{"compound": "LaAl4", "space_group": "I4/mmm", "expt.": "density = 4.08 g/cm³ (tetragonal, X-ray density), a = 4.42, c = 10.21 Å (D1_3)", "method": "DFT (PBEsol)", "density ρ [g/cm3]": 3.949, "nearest-neighbor distance averaged over all atoms [Å]": 2.734, "a [Å]": 4.296, "lattice parameter c [Å]": 11.25, "mean bond length between the La site and its 16 nearest neighbours [Å]": 3.416}
{"compound": "cubic ZnTe", "system": "(001) biaxial strain, ε = +0.8%", "expt.": "unstrained ZnTe (cubic, F-43m): density = 5.636 g/cm³ (single crystal, 298 K)", "method": "DFT (PBEsol)", "density ρ [g/cm3]": 5.709, "nearest-neighbor distance averaged over all atoms [Å]": 2.632, "minimum first-shell distance around Te [Å]": 2.632, "maximum first-shell bond length around tellurium [Å]": 2.632, "ε_zz (z normal to the (001) plane) [%]": -0.919}
{"compound": "Li8Te3O", "space_group": "Pm-3m", "method": "DFT (PBEsol)", "density ρ [g/cm3]": 3.468, "nearest-neighbor distance averaged over all atoms [Å]": 2.395, "a [Å]": 6.014, "avg. distance from O to its 8 NNs [Å]": 2.284, "avg. distance from Te to its 8 NNs [Å]": 2.728}
{"compound": "SrPbF4", "space_group": "P4/mmm", "method": "DFT (PBEsol)", "density ρ [g/cm3]": 6.213, "nearest-neighbor distance averaged over all atoms [Å]": 2.512, "avg. distance from Pb to its 8 NNs [Å]": 2.544, "avg. distance from Sr to its 8 NNs [Å]": 2.506}
{"compound": "TiGa2", "space_group": "P6/mmm", "method": "DFT (PBEsol)", "density ρ [g/cm3]": 6.791, "nearest-neighbor distance averaged over all atoms [Å]": 2.592, "a [Å]": 4.259, "lattice parameter c [Å]": 2.915, "mean bond length between the Ga site and its 3 nearest neighbours [Å]": 2.459}
{"compound": "Li2MgAg3", "space_group": "P-3m1", "method": "DFT (PBEsol)", "density ρ [g/cm3]": 6.245, "nearest-neighbor distance averaged over all atoms [Å]": 2.712, "a [Å]": 4.493, "lattice parameter c [Å]": 5.503, "avg. distance from Mg to its 8 NNs [Å]": 2.778, "avg. distance from Li to its 8 NNs [Å]": 2.740}
{"compound": "thortveitite (Sc2Si2O7)", "expt.": "density = 3.39 g/cm³, a = 6.505, b = 8.501, c = 4.68 Å (295 K, powder X-ray diffraction, on the paper's own axes)", "method": "DFT (PBEsol)", "density ρ [g/cm3]": 3.387, "nearest-neighbor distance averaged over all atoms [Å]": 1.715, "a [Å]": 6.487, "unit cell dimension b [Å]": 8.502, "lattice parameter c [Å]": 4.702, "cell angle beta (conventional cell) [degrees]": 102.6}
{"compound": "half-Heusler YNiSb", "system": "+3% uniaxial strain parallel to [001]", "method": "DFT (PBEsol)", "density ρ [g/cm3]": 7.121, "nearest-neighbor distance averaged over all atoms [Å]": 2.733, "minimum first-shell distance around Sb [Å]": 2.733, "maximum first-shell bond length around antimony [Å]": 2.733, "mean lateral strain ε_lat [%]": -0.531}
{"compound": "Sc4SN3", "space_group": "Pm-3m", "method": "DFT (PBEsol)", "density ρ [g/cm3]": 4.158, "nearest-neighbor distance averaged over all atoms [Å]": 2.332, "a [Å]": 4.663, "avg. distance from S to its 6 NNs [Å]": 2.332, "avg. distance from N to its 6 NNs [Å]": 2.332}
{"compound": "bcc Ta", "system": "(001) biaxial strain, ε = +1%", "expt.": "unstrained Ta (cubic, Im-3m): density = 16.6 g/cm³", "method": "DFT (PBEsol)", "density ρ [g/cm3]": 16.88, "nearest-neighbor distance averaged over all atoms [Å]": 2.849, "minimum first-shell distance around Ta [Å]": 2.849, "maximum first-shell bond length around tantalum [Å]": 2.849, "ε_zz (z normal to the (001) plane) [%]": -1.116}
{"compound": "AlMo", "space_group": "Cmmm", "method": "DFT (PBEsol)", "density ρ [g/cm3]": 6.836, "nearest-neighbor distance averaged over all atoms [Å]": 2.676, "a [Å]": 3.261, "unit cell dimension b [Å]": 4.314, "lattice parameter c [Å]": 4.245, "mean bond length between the Al site and its 8 nearest neighbours [Å]": 2.690}
{"compound": "ordered Cd0.5Hg0.5S", "space_group": "P-4m2", "method": "DFT (PBEsol)", "density ρ [g/cm3]": 6.224, "nearest-neighbor distance averaged over all atoms [Å]": 2.532, "avg. distance from Hg to its 4 NNs [Å]": 2.548, "avg. distance from Cd to its 4 NNs [Å]": 2.527}
{"compound": "SrSi", "space_group": "Cmcm", "expt.": "density = 3.39 g/cm³ (CrB type (CaSi isotype), single crystal), a = 4.83, b = 11.33, c = 4.04 Å (diffraction, on the paper's own axes)", "method": "DFT (PBEsol)", "density ρ [g/cm3]": 3.594, "nearest-neighbor distance averaged over all atoms [Å]": 2.843, "a [Å]": 4.743, "unit cell dimension b [Å]": 11.27, "lattice parameter c [Å]": 4.003, "mean bond length between the Sr site and its 15 nearest neighbours [Å]": 3.612}
{"compound": "YRu2Si2", "space_group": "I4/mmm", "expt.": "a = 4.158, c = 9.546 Å (ThCr2Si2-type body-centered tetragonal, quoted experimental structure)", "method": "DFT (PBEsol)", "density ρ [g/cm3]": 7.090, "nearest-neighbor distance averaged over all atoms [Å]": 2.515, "a [Å]": 4.138, "lattice parameter c [Å]": 9.499, "mean bond length between the Si site and its 5 nearest neighbours [Å]": 2.384}
{"compound": "SrTl", "space_group": "Pm-3m", "expt.": "a = 4.032 Å (CsCl type (B2), X-ray diffraction)", "method": "DFT (PBEsol)", "density ρ [g/cm3]": 7.497, "nearest-neighbor distance averaged over all atoms [Å]": 3.476, "a [Å]": 4.014, "mean bond length between the Sr site and its 8 nearest neighbours [Å]": 3.476}
{"compound": "NbMo", "space_group": "P4/mmm", "system": "3 + 3 superlattice", "method": "DFT (PBEsol)", "density ρ [g/cm3]": 9.615, "nearest-neighbor distance averaged over all atoms [Å]": 2.754, "a [Å]": 3.185, "lattice parameter c [Å]": 9.645, "avg. distance from Mo to its 8 NNs [Å]": 2.741, "avg. distance from Nb to its 8 NNs [Å]": 2.794}
{"compound": "fluorite-type PtGa2", "space_group": "Fm-3m", "expt.": "a = 5.92 Å (fluorite, 298 K)", "method": "DFT (PBEsol)", "density ρ [g/cm3]": 10.70, "nearest-neighbor distance averaged over all atoms [Å]": 2.564, "a [Å]": 5.922, "mean bond length between the Ga site and its 4 nearest neighbours [Å]": 2.564}
{"compound": "MoTaC2", "space_group": "R3m", "method": "r2SCAN meta-GGA", "density ρ [g/cm3]": 9.369, "nearest-neighbor distance averaged over all atoms [Å]": 2.037, "a [Å]": 3.365, "lattice parameter c [Å]": 16.32, "mean bond length between the Ta site and its 4 nearest neighbours [Å]": 2.077}
{"compound": "ordered AlAs0.5P0.5", "space_group": "P-4m2", "system": "superlattice period 3 + 3", "method": "DFT (PBEsol)", "density ρ [g/cm3]": 3.057, "nearest-neighbor distance averaged over all atoms [Å]": 2.411, "a [Å]": 3.947, "lattice parameter c [Å]": 16.72, "avg. distance from P to its 4 NNs [Å]": 2.386, "avg. distance from As to its 4 NNs [Å]": 2.446}
{"compound": "LiMgAs", "space_group": "F-43m", "expt.": "a = 6.22 Å (MgAgAs type)", "method": "DFT (PBEsol)", "density ρ [g/cm3]": 3.012, "nearest-neighbor distance averaged over all atoms [Å]": 2.669, "a [Å]": 6.163, "mean bond length between the Mg site and its 4 nearest neighbours [Å]": 2.669}
{"compound": "NaAg2Sb", "space_group": "Fm-3m", "method": "DFT (PBEsol)", "density ρ [g/cm3]": 7.492, "nearest-neighbor distance averaged over all atoms [Å]": 2.961, "a [Å]": 6.837, "mean bond length between the Ag site and its 8 nearest neighbours [Å]": 2.961}
{"compound": "LiMg2Ag3", "space_group": "P-3m1", "method": "DFT (PBEsol)", "density ρ [g/cm3]": 6.194, "nearest-neighbor distance averaged over all atoms [Å]": 2.777, "a [Å]": 4.569, "lattice parameter c [Å]": 5.621, "avg. distance from Mg to its 8 NNs [Å]": 2.806, "avg. distance from Li to its 8 NNs [Å]": 2.795}
{"compound": "zincblende SiC", "system": "-2.4% uniaxial strain parallel to [110]", "expt.": "unstrained SiC (3C, F-43m): density = 3.2 g/cm³ (300 K)", "method": "DFT (PBEsol)", "density ρ [g/cm3]": 3.277, "nearest-neighbor distance averaged over all atoms [Å]": 1.868, "minimum first-shell distance around C [Å]": 1.868, "maximum first-shell bond length around carbon [Å]": 1.884, "mean lateral strain ε_lat [%]": 0.367}
{"compound": "CoOsAl2", "space_group": "P4/mmm", "method": "DFT (PBEsol)", "density ρ [g/cm3]": 10.04, "nearest-neighbor distance averaged over all atoms [Å]": 2.535, "avg. distance from Os to its 8 NNs [Å]": 2.535, "avg. distance from Co to its 8 NNs [Å]": 2.535}